{"compound": "As2 Mn1 O6", "space_group": "P-31m", "method": "HSE06", "calculated band gap [eV]": 3.61}
{"compound": "Cu1 La5 Pb3", "space_group": "P63/mcm", "method": "r2SCAN", "remark": "with spin-orbit coupling", "energy above competing phases [meV/atom]": 43}
{"compound": "Ca2InAsN4", "space_group": "Pmn21", "system": "(120) surface", "method": "r2SCAN", "remark": "perhaps lowered by a distortion", "surface energy [J/m²]": 0.98}
{"compound": "Cr7 O48 Sb8 Sc1 Sr16", "space_group": "I4/m", "method": "r2SCAN+U", "formation energy [eV per atom]": -2.67}
{"compound": "Se2 Te1", "space_group": "C2", "method": "evGW0 from r2SCAN", "least direct gap by evGW0 [eV]": 1.33}
{"compound": "As1 K1 Sn1", "space_group": "P63mc", "method": "HSE06", "calculated band gap [eV]": 0.92, "experiment": "band gap = 0.65 eV (powder, diffuse reflectance)"}
{"compound": "Ge1 Sc1", "space_group": "Cmcm", "system": "(1 0 1)-oriented surface", "method": "PBEsol", "surface energy [J/m²]": 1.22}
{"compound": "Al1 Be1 Ta4", "space_group": "P4/mcc", "method": "r2SCAN+rVV10", "density [g/cm³]": 13.32, "energy above competing phases [meV/atom]": 2, "cohesive energy [eV/atom]": 7.07, "states at Fermi level [per eV per atom]": 0.47}
{"compound": "LiMg6CrO8", "space_group": "Fm-3m", "method": "HSE06", "net magnetic moment [μB per atom]": 0.00}
{"compound": "Cr3 Na1 O8", "space_group": "C2/m", "method": "r2SCAN+U", "largest atomic moment [μB]": 2.32, "magnetisation [T]": 0.00, "lead of parallel spins over the best other order [meV per magnetic atom]": -5}
{"compound": "Ca3 Hg1 N1", "space_group": "Pm-3m", "method": "r2SCAN", "density [g/cm³]": 4.79, "energy above competing phases [meV/atom]": -15, "cohesive energy [eV/atom]": 3.09}
{"compound": "Al1 Fe5 Mn2", "space_group": "I4/mmm", "system": "(1 0 0)-oriented surface", "method": "r2SCAN", "work function [eV]": 4.10}
{"compound": "Ge4 Hf5", "space_group": "Pnma", "method": "r2SCAN, with faces that a learned potential relaxed and DFT didn't", "formation energy of a 5 nm particle, from slabs that a learned potential relaxed and DFT didn't [eV per atom]": -0.478}
{"compound": "Au3 La3 Sb4", "space_group": "I-43d", "method": "HSE06", "calculated least direct gap [eV]": 1.04, "calculated band gap with spin-orbit coupling [eV]": 0.76, "experiment": "smallest direct gap = 0.7 eV (polycrystal, optical reflectivity), band gap = 0.15 eV (polycrystal, optical reflectivity)"}
{"compound": "Ca1 Sb32 Sm16 Zn7", "space_group": "I-42m", "method": "r2SCAN+rVV10", "volume [Å³ per atom]": 27.3}
{"compound": "C2 N4 Ti9", "space_group": "P-3c1", "system": "Nb at infinite dilution", "method": "r2SCAN", "heat of solution of Nb [eV]": 0.02, "heat of solution of Nb at saturation [eV]": 0.02, "change of volume by one atom of Nb [Å³]": 2.1}